First-principles data

Within LDA, wurtzite CdO (remark: doubtful) is found to have an arithmetic mean of the Voigt and Reuss shear moduli of 14.65 GPa, an E_VRH of 42.07 GPa, an elastic stiffness coefficient c11 of 144.2 GPa, an elastic stiffness coefficient c12 of 114.6 GPa, an elastic stiffness coefficient c13 of 100.6 GPa and an elastic stiffness coefficient c33 of 107.5 GPa.

Within Stillinger-Weber (force field), Zn2SeTe in P3m1, no. 156 is found to have an arithmetic mean of the Voigt and Reuss shear moduli of 32.70 GPa, an E_VRH of 86.08 GPa, an elastic stiffness coefficient c11 of 132.2 GPa, an elastic stiffness coefficient c12 of 63.21 GPa, an elastic stiffness coefficient c13 of 49.13 GPa and an elastic stiffness coefficient c33 of 118.7 GPa.

epsilon-CoSi was studied in LDA, where its arithmetic mean of the Voigt and Reuss shear moduli equals 136.3 GPa, its E_VRH equals 347.5 GPa, its elastic stiffness coefficient c11 equals 435.9 GPa, its elastic stiffness coefficient c12 equals 168.0 GPa, its elastic stiffness coefficient c44 equals 137.9 GPa and its νH equals 0.275. In the lab, it shows a C11 of 345.3 GPa (single crystal, 300 K), a C12 of 131.3 GPa (single crystal, 300 K) and a C44 of 115.9 GPa (single crystal, 300 K).

Within PET-OMat-S+D3(BJ) (machine-learned potential), double perovskite Cs2NaYCl6 is found to have an arithmetic mean of the Voigt and Reuss shear moduli of 10.87 GPa, an E_VRH of 27.66 GPa, an elastic stiffness coefficient c11 of 40.62 GPa, an elastic stiffness coefficient c12 of 10.02 GPa, an elastic stiffness coefficient c44 of 8.63 GPa and a νH of 0.272.

Within MACE-MPA-0 (machine-learned potential), Ni5CuBi2 in Amm2 is found to have an arithmetic mean of the Voigt and Reuss shear moduli of 21.60 GPa and an E_VRH of 60.43 GPa.

Within MACE-MPA-0 (machine-learned potential), MoNb2CN2 in P-6m2, no. 187 is found to have an arithmetic mean of the Voigt and Reuss shear moduli of 105.7 GPa, an E_VRH of 286.2 GPa, an elastic stiffness coefficient c11 of 486.0 GPa, an elastic stiffness coefficient c12 of 244.1 GPa, an elastic stiffness coefficient c13 of 211.8 GPa and an elastic stiffness coefficient c33 of 625.9 GPa.

2H-Si was studied in MACE-MPA-0 (machine-learned potential), where its arithmetic mean of the Voigt and Reuss shear moduli equals 53.11 GPa, its E_VRH equals 132.2 GPa, its elastic stiffness coefficient c11 equals 158.6 GPa, its elastic stiffness coefficient c12 equals 58.15 GPa, its elastic stiffness coefficient c13 equals 32.44 GPa and its elastic stiffness coefficient c33 equals 217.0 GPa. When Si (Fd-3m) is measured, the shear modulus is 65 GPa and the Young's modulus is 161 GPa (polycrystal, polysilicon).

Within PET-OMat-S (machine-learned potential), Cd3Hg2S2Te3 in Cm, no. 8 is found to have an arithmetic mean of the Voigt and Reuss shear moduli of 14.17 GPa and an E_VRH of 37.89 GPa.

Li2AuCuCd4 in R3m, no. 160 was studied in PET-OMAD-S (machine-learned potential), where its arithmetic mean of the Voigt and Reuss shear moduli equals 18.26 GPa, its E_VRH equals 50.01 GPa, its elastic stiffness coefficient c11 equals 116.1 GPa, its elastic stiffness coefficient c12 equals 47.29 GPa, its elastic stiffness coefficient c13 equals 28.76 GPa and its elastic stiffness coefficient c33 equals 132.2 GPa.

Within SevenNet-l3i5 (machine-learned potential), Cd2Zn3Se2Te3 in Cm, no. 8 is found to have an arithmetic mean of the Voigt and Reuss shear moduli of 16.76 GPa, an E_VRH of 44.62 GPa, a νH of 0.331, an aggregate compressional wave velocity VP of 3.507 km/s, a polycrystalline shear wave velocity of 1.762 km/s and an elastic Debye temperature θD of 190.2 K.

AlGa2P3 in Imm2, no. 44 (P = 8 GPa) was studied in r2SCAN, where its arithmetic mean of the Voigt and Reuss shear moduli equals 57.05 GPa, its E_VRH equals 148.0 GPa, its νH equals 0.297, its aggregate compressional wave velocity VP equals 7.202 km/s and its polycrystalline shear wave velocity equals 3.870 km/s.

Within SevenNet-l3i5 (machine-learned potential), TiNb2N3 in P-3m1 is found to have an arithmetic mean of the Voigt and Reuss shear moduli of 87.31 GPa, an E_VRH of 236.8 GPa, an elastic stiffness coefficient c11 of 369.8 GPa, an elastic stiffness coefficient c12 of 187.2 GPa, an elastic stiffness coefficient c13 of 240.8 GPa and an elastic stiffness coefficient c33 of 406.1 GPa.

Sn3GePb3 in Cm, no. 8 was studied in PET-OMAD-S (machine-learned potential), where its arithmetic mean of the Voigt and Reuss shear moduli equals 13.63 GPa, its E_VRH equals 36.29 GPa, its νH equals 0.331, its aggregate compressional wave velocity VP equals 2.774 km/s, its polycrystalline shear wave velocity equals 1.395 km/s and its elastic Debye temperature θD equals 141.6 K.

Within r²SCAN+rVV10, HfSnSe4 in P-3m1, no. 164 is found to have an arithmetic mean of the Voigt and Reuss shear moduli of 20.99 GPa, an E_VRH of 52.07 GPa, an elastic stiffness coefficient c11 of 118.7 GPa, an elastic stiffness coefficient c12 of 28.97 GPa and an elastic stiffness coefficient c13 of 11.03 GPa.

Within WC, Ga2AsSb in P3m1 is found to have an arithmetic mean of the Voigt and Reuss shear moduli of 32.51 GPa, an E_VRH of 82.10 GPa, an elastic stiffness coefficient c11 of 104.5 GPa, an elastic stiffness coefficient c12 of 39.65 GPa, an elastic stiffness coefficient c13 of 26.23 GPa and an elastic stiffness coefficient c33 of 125.7 GPa.

Within LDA, ZnO is found to have an arithmetic mean of the Voigt and Reuss shear moduli of 40.50 GPa, an E_VRH of 111.9 GPa, an elastic stiffness coefficient c11 of 214.7 GPa, an elastic stiffness coefficient c12 of 136.0 GPa and an elastic stiffness coefficient c13 of 121.7 GPa. In experiments on it, the shear modulus is 45.6 GPa (ceramic, pore-free), the Young's modulus is 123 GPa, the C11 is 209.7 GPa (zincite, single crystal, 298 K), the C12 is 117.7 GPa (hexagonal) and the C13 is 104 GPa (zincite, single crystal, 298 K).